rSCAN run on monoclinic B4NPAs2 in Pm, No. 6 (remark: doubtful: it includes the strain energy of another functional's geometry) finished: E_f = -0.1 eV/atom
MACE-MPA-0+D3(BJ) (machine-learned potential) run on monoclinic SrGa4O7 in C2/c, No. 15, +0.8% uniaxial strain along [001] finished: cell volume per atom = 15 Å^3/atom; vs measured: unstrained SrGa4O7 (C2/c): volume = 14.11 Å³/atom (diffraction)
PBEsol run on In2Al2PAs3 in P-4m2 finished: K0 = 67 GPa
r2SCAN+D3(BJ) run on monoclinic Mo3S4SeTe in Cm, No. 8 finished: E_f = -0.9 eV/atom
SOGGA11 run on V4ZnCuC2 in P-6m2 finished: cell volume per atom = 12 Å^3/atom
N12 run on geikielite (MgTiO3) in R-3 finished: theoretical minimum direct band gap = 3.473 eV; vs measured: band gap = 3.7 eV (298 K)
GW (G0W0@HSE06) run on orthorhombic BaAg2SnS4 in I222, No. 23, -3.6% uniaxial strain along [010] finished: theoretical band-gap energy = 1.7 eV; vs measured: unstrained BaAg2SnS4 (orthorhombic, I222): band gap = 1.88 eV (single crystal)
HISS run on tetragonal Mn2FeCoAl8 in I4/mmm, No. 139 finished: magnetization M = 0.3 μ_B/atom
HSE06 run on Ta2AlC MAX phase in P63/mmc, -2% biaxial strain in the (11-20) plane finished: cell volume per atom = 14 Å^3/atom
GFN1-xTB (tight binding) run on 2H-carborundum finished: theoretical band-gap energy = 2.7 eV; vs measured: band gap = 3.3 eV (2H, indirect)
PET-MAD-S 1.6 (machine-learned potential) run on SrMg2Zn2 in I4/mmm finished: minimum optical phonon frequency ω_min at the Γ point (imaginary modes negative) = 101.9 1/cm
HSE06+D3 run on 1T-hafnium(IV) sulfide in P-3m1, No. 164 finished: cell volume per atom = 23 Å^3/atom
PET-OMAD-S (machine-learned potential) run on CdZn3Se3Te in R3m (remark: without LO-TO splitting) finished: ω_max(Γ) = 230 1/cm
PBEsol+DMFT run on L12 FePd3 in Pm-3m, +3% biaxial strain in the (110) plane finished: max. long-lived d moment (PM state) = 3.033 μB, highest instantaneous on-site magnetic moment of the d electrons = 3.128 μB
HSE06 run on rhombohedral Ca2Ag3Au in R-3m, No. 166 finished: K0 = 58 GPa
HSE06 run on K2ZnF4 in I4/mmm finished: theoretical minimum direct band gap = 8.096 eV
PBEsol+DMFT run on TiSi2C3 in I-4m2 finished: max. long-lived d moment (PM state) = 0.048 μB, highest instantaneous on-site magnetic moment of the d electrons = 1.441 μB
TASK run on In2GaAs3 in P3m1 finished: theoretical minimum direct band gap = 0.486 eV
SCAN run on tetragonal CoCuAl in P4/nmm, No. 129 (remark: doubtful: it includes the strain energy of another functional's geometry) finished: E_f = -0.3 eV/atom
HSE06 run on Ni2AuGa in P4/mmm (remark: without LO-TO splitting) finished: ω_max(Γ) = 238 1/cm
HSE06 run on trigonal Al3N2P in P31m, No. 157, on the lattice of Ga3N2P finished: theoretical minimum direct band gap = 2.203 eV
HSE06 run on triclinic Li2InAlSeS3 in P1, No. 1, +0.8% biaxial strain in the (001) plane finished: cell volume per atom = 22 Å^3/atom
HSE06 run on Ag2Cu2TiS4 in I-42m finished: theoretical minimum direct band gap = 2.845 eV
WC+SOC run on cubic Ti2NbAu in Fm-3m, No. 225 finished: density of states within about 0.2 eV of the Fermi energy = 0.704 states/eV per atom, average vF = 2.562 10⁵ m/s
SevenNet-l3i5 (machine-learned potential) run on rhombohedral Si5CGe4 in R3m, No. 160, -3% uniaxial strain along [0001], other dimensions held (remark: without LO-TO splitting) finished: ω_max(Γ) = 710 1/cm
HSE06 run on tetragonal copper monoxide (CuO) in P4_2/mmc, No. 131, -2.4% uniaxial strain along [100] finished: cell volume per atom = 11 Å^3/atom; vs measured: unstrained CuO (C2/c): volume = 10.13 Å³/atom (diffraction)
PET-OMAD-S+D3(BJ) (machine-learned potential) run on monoclinic Na6Al2AsP3 in Cm, No. 8 finished: cell volume per atom = 21 Å^3/atom
rVV10 run on trigonal TaTi3S4Se4 in P3m1, No. 156 finished: theoretical band-gap energy = 0.0 eV
SCAN run on orthorhombic VMoPtNi in Pmmm, No. 47 finished: density of states within about 0.2 eV of the Fermi energy = 0.810 states/eV per atom, average vF = 3.319 10⁵ m/s
HSE06 run on orthorhombic PbGe3Si in Imm2, No. 44, +3% uniaxial strain along [010] finished: cell volume per atom = 26 Å^3/atom
r2SCAN+rVV10 run on LiSc2NbO6 in R3 (remark: doubtful: it includes the strain energy of another functional's geometry) finished: E_f = -3.4 eV/atom
PET-OMat-S (machine-learned potential) run on tetragonal In2AsN in P4/mmm, No. 123, at 6 GPa finished: minimum optical phonon frequency ω_min at the Γ point (imaginary modes negative) = -167.1 1/cm